Computed values

crystal; space group; system; functional; remark; result; experiment
rhombohedral Ta2Nb3C5; R-3m, #166; fixed Ta2Nb3N5 cell; DFT (PBE); -; mean density of states in a window of roughly ±0.2 eV centred on EF 0.355 states/eV per atom; -
FeB-type titanium monosilicide; Pnma, #62; uniaxially strained by -0.5% along [010]; DFT (PBEsol); -; "mean density of states in a window of roughly ±0.2 eV centred on EF 0.303 states/eV per atom; E(ε) − E(0) 0.285 meV atom⁻¹; σ (uniaxial, tension positive) -1.105 GPa"; -
cubic Y2MnFeO6; Fm-3m, #225; fixed La2MnFeO6 cell; PBE+U; -; "mean density of states in a window of roughly ±0.2 eV centred on EF 0.327 states/eV per atom; spin polarization near the Fermi level -10.04 %; maximum atom-resolved spin moment 4.064 Bohr magnetons"; -
tetragonal FePt2Li; P4/mmm, #123; fixed FePt2Ni cell; rSCAN; -; "mean density of states in a window of roughly ±0.2 eV centred on EF 0.580 states/eV per atom; average Fermi velocity 4.702 10⁵ m/s; spin polarization near the Fermi level -47.49 %; maximum atom-resolved spin moment 3.330 Bohr magnetons"; -
tetragonal LiCdH2; P4/mmm, #123; -; LAK; -; "mean density of states in a window of roughly ±0.2 eV centred on EF 0.174 states/eV per atom; average Fermi velocity 8.619 10⁵ m/s"; -
monoclinic TiGeSi; C2/c, #15; -0.8% isotropic strain within the (001) plane; DFT (PBE); -; mean density of states in a window of roughly ±0.2 eV centred on EF 0.361 states/eV per atom; -
hexagonal WVS4; P-6m2, #187; -2% isotropic strain within the (0001) plane; PBE+D3(BJ); -; "mean density of states in a window of roughly ±0.2 eV centred on EF 0.345 states/eV per atom; spin polarization near the Fermi level -22.68 %; maximum atom-resolved spin moment 0.584 Bohr magnetons; E(ε) − E(0) 11.96 meV atom⁻¹; average in-plane stress (tensile positive) -5.636 GPa"; -
rhombohedral Pd3Bi2Se2; R-3m, #166; -; DFT (PBEsol); -; mean density of states in a window of roughly ±0.2 eV centred on EF 0.468 states/eV per atom; -
SiSn; R-3m; -; DFT (PBE); -; "mean density of states in a window of roughly ±0.2 eV centred on EF 0.233 states/eV per atom; average Fermi velocity 4.513 10⁵ m/s"; -
AlVO2Se2; P-6m2; -; DFT-LDA; doubtful; "mean density of states in a window of roughly ±0.2 eV centred on EF 0.573 states/eV per atom; spin polarization near the Fermi level -20.16 %"; -
monoclinic TaNbW2; P2/m, #10; -; WC; -; "mean density of states in a window of roughly ±0.2 eV centred on EF 0.680 states/eV per atom; average Fermi velocity 5.941 10⁵ m/s"; -
monoclinic SnReS4; P2/m, #10; fixed SnReSe4 cell; rev-vdW-DF2; -; "mean density of states in a window of roughly ±0.2 eV centred on EF 0.600 states/eV per atom; spin polarization near the Fermi level 35.94 %; maximum atom-resolved spin moment 0.815 Bohr magnetons"; -
B1 mercury(II) telluride; -; -; PW91; -; "mean density of states in a window of roughly ±0.2 eV centred on EF 0.622 states/eV per atom; average Fermi velocity 7.490 10⁵ m/s"; -
orthorhombic ZrTiSi4; Amm2, #38; -; r2SCAN meta-GGA; -; mean density of states in a window of roughly ±0.2 eV centred on EF 0.208 states/eV per atom; -
Ru4C3Si; R3; -; DFT (PBEsol); -; mean density of states in a window of roughly ±0.2 eV centred on EF 0.478 states/eV per atom; -
tetragonal AuIn4; I4/mmm, #139; -; r2SCAN+rVV10; -; mean density of states in a window of roughly ±0.2 eV centred on EF 0.390 states/eV per atom; -
rhombohedral TiHfCN; R3m, #160; +1% uniaxial deformation along [11-20], cell otherwise fixed; DFT (PBE); -; "mean density of states in a window of roughly ±0.2 eV centred on EF 0.315 states/eV per atom; average Fermi velocity 6.351 10⁵ m/s; E(ε) − E(0) 1.618 meV atom⁻¹; σ (uniaxial, tension positive) 4.795 GPa"; -
AuNi2Sn; Ama2; -; DFT (PBEsol); -; mean density of states in a window of roughly ±0.2 eV centred on EF 0.652 states/eV per atom; -
cubic triiron silicide (Fe3Si); Fm-3m, #225; -; DFT-LDA; -; "mean density of states in a window of roughly ±0.2 eV centred on EF 0.718 states/eV per atom; average Fermi velocity 2.657 10⁵ m/s; spin polarization near the Fermi level -13.07 %; maximum atom-resolved spin moment 2.587 Bohr magnetons"; ordered moment 1.35 μB (DO3 ordered, for Fe, polarized neutron diffraction)
monoclinic NbWAsP3; Cm, #8; +2.4% isotropic strain within the (001) plane; revPBE; -; mean density of states in a window of roughly ±0.2 eV centred on EF 0.454 states/eV per atom; -
WReO6; P4/mmm; at 10 GPa; RPBE; -; mean density of states in a window of roughly ±0.2 eV centred on EF 0.160 states/eV per atom; -
tetragonal In2AsN; P-4m2, #115; -2% isotropic strain within the (001) plane; r2SCAN meta-GGA; doubtful; mean density of states in a window of roughly ±0.2 eV centred on EF 0.134 states/eV per atom; -
β-lithium aluminide; Fd-3m, #227; -; DFT-LDA; -; "mean density of states in a window of roughly ±0.2 eV centred on EF 0.193 states/eV per atom; average Fermi velocity 5.340 10⁵ m/s"; -
CoNi; Pm-3m; -; DFT-LDA; -; "mean density of states in a window of roughly ±0.2 eV centred on EF 1.849 states/eV per atom; average Fermi velocity 2.079 10⁵ m/s; spin polarization near the Fermi level -79.13 %; maximum atom-resolved spin moment 1.600 Bohr magnetons"; CoNi (Fm-3m): ordered moment 1.8 μB (for Co, neutron diffraction)
orthorhombic TiMnGa2; Cmmm, #65; +2.25% isotropic strain within the (001) plane; DFT (PBEsol); -; "mean density of states in a window of roughly ±0.2 eV centred on EF 0.704 states/eV per atom; spin polarization near the Fermi level 8.23 %; maximum atom-resolved spin moment 2.636 Bohr magnetons; average in-plane stress (tensile positive) 3.659 GPa"; -
TiSnSe4; P2/m; at 4 GPa; DFT (PBE); -; mean density of states in a window of roughly ±0.2 eV centred on EF 0.277 states/eV per atom; -
tetragonal RuCuAl4; P4/mmm, #123; -; DFT-LDA; -; mean density of states in a window of roughly ±0.2 eV centred on EF 0.350 states/eV per atom; -
trigonal TiMoS2Se2; P3m1, #156; -; r2SCAN meta-GGA; doubtful; mean density of states in a window of roughly ±0.2 eV centred on EF 0.180 states/eV per atom; -
InNaSe; P4/mmm; -; DFT-LDA; -; "mean density of states in a window of roughly ±0.2 eV centred on EF 0.314 states/eV per atom; average Fermi velocity 7.252 10⁵ m/s; G_VRH 12.61 GPa; polycrystalline Young's modulus (Hill) 32.18 GPa; elastic stiffness constant C11 38.15 GPa; elastic stiffness constant C12 21.16 GPa"; -
orthorhombic Ti2CuAl; Pmmm, #47; -; r2SCAN meta-GGA; -; "mean density of states in a window of roughly ±0.2 eV centred on EF 0.830 states/eV per atom; average Fermi velocity 3.599 10⁵ m/s"; -
trigonal Fe3Co2Mn; P-3m1, #164; -; DFT (PBEsol); -; "mean density of states in a window of roughly ±0.2 eV centred on EF 0.980 states/eV per atom; spin polarization near the Fermi level 28.82 %; maximum atom-resolved spin moment 2.593 Bohr magnetons"; -
CuHfF6; P-1; -; DFT (PBEsol); -; mean density of states in a window of roughly ±0.2 eV centred on EF 0.819 states/eV per atom; -